| compound | space group | method | estimated photon energy of 5d → 4f emission from trivalent cerium [eV] |
|---|---|---|---|
| GdCN₂Cl | P2₁/m | an estimate of Ce³⁺'s light (r2SCAN+U ΔSCF and a learned potential's force constants, scaled to measurement) | 3.07 |
| Gd(OH)2Cl | P21/m | an estimate of Ce³⁺'s light (PBEsol ΔSCF and a learned potential's force constants, scaled to measurement) | 3.21 |
| SrAs₂O₆ | P-31m | an estimate of Ce³⁺'s light (r2SCAN+U ΔSCF and a learned potential's force constants, scaled to measurement) | 3.54 |
| K2NiF4-type Ca₂SiO₄ | - | an estimate of Ce³⁺'s light (r2SCAN+U ΔSCF and a learned potential's force constants, scaled to measurement) | 2.88 |
| BaMgP2O7 | P21/c | an estimate of Ce³⁺'s light (PBEsol ΔSCF and a learned potential's force constants, scaled to measurement) | 4.28 |
| BaN₃Cl | P2₁/m | an estimate of Ce³⁺'s light (r2SCAN+U ΔSCF and a learned potential's force constants, scaled to measurement) | 3.79 |
| NaYO2 | R-3m | an estimate of Ce³⁺'s light (r2SCAN+U ΔSCF and a learned potential's force constants, scaled to measurement) | 2.44 |
| Ga₃LaSrO₇ | Cmm2 | an estimate of Ce³⁺'s light (r2SCAN+U ΔSCF and a learned potential's force constants, scaled to measurement) | 3.22 |
| BaCaI4 | P2/c | an estimate of Ce³⁺'s light (r2SCAN+U ΔSCF and a learned potential's force constants, scaled to measurement) | 3.09 |
| Gd₂O₅C | Cmcm | an estimate of Ce³⁺'s light (PBEsol ΔSCF and a learned potential's force constants, scaled to measurement) | 3.09 |
| GdICl₂ | P2₁/m | an estimate of Ce³⁺'s light (PBEsol ΔSCF and a learned potential's force constants, scaled to measurement) | 3.20 |
| Na₃La₉O₂₇B₈ | P-62m | an estimate of Ce³⁺'s light (r2SCAN+U ΔSCF and a learned potential's force constants, scaled to measurement) | 2.48 |